Simulation summary

According to DFT-HSE06, TlBa₂ReO₆ (R-3, #148) has a theoretical band gap of 2.29 eV.
According to r²SCAN+U, MnTi₄O₁₀ (I4₁/a, #88) has a theoretical band gap of 2.27 eV.
At the r²SCAN+rVV10 level, Ti₄V₄Re₂O₂₅ (P-1, #2) shows a theoretical band gap of 3.13 eV.
According to DFT-r2SCAN, Y2ZnAl3 (Fmmm) has a theoretical band gap of 0.00 eV.
According to DFT-HSE06, Ca₃Sn₂O₇ (Cmc2₁, #36) has a theoretical band gap of 4.53 eV.
According to DFT-HSE06, ordered Sr₀.₅Ca₂.₅CdO₄ (Cmmm, #65) has a theoretical band gap of 3.32 eV.
According to DFT-HSE06, Rb3GdSc2O6 (P6322) has a theoretical band gap of 4.96 eV.
When TiSnO3 (R-3) is measured, the band gap is 1.82 eV (powder, diffuse reflectance). At the DFT-HSE06 level, TiSnO₃ (R-3, #148) shows a theoretical band gap of 2.58 eV.
At the r²SCAN+rVV10 level, Mg₃In₂Cl₈ (P6₃/mmc, #194) shows a theoretical band gap of 3.05 eV.
At the HSEsol level, ZnBe₄O₅ (Cmc2₁, #36) shows a theoretical band gap of 6.69 eV.
According to DFT-HSE06, Rb₃Zn₄InF₁₂ (Im-3m, #229) has a theoretical band gap of 4.75 eV.
Experimentally, Cu3SbSe4 (I-42m) has a band gap of 0.31 eV. At the HSE06 with spin-orbit coupling level, permingeatite (Cu₃SbSe₄) shows a theoretical band gap of 0.00 eV.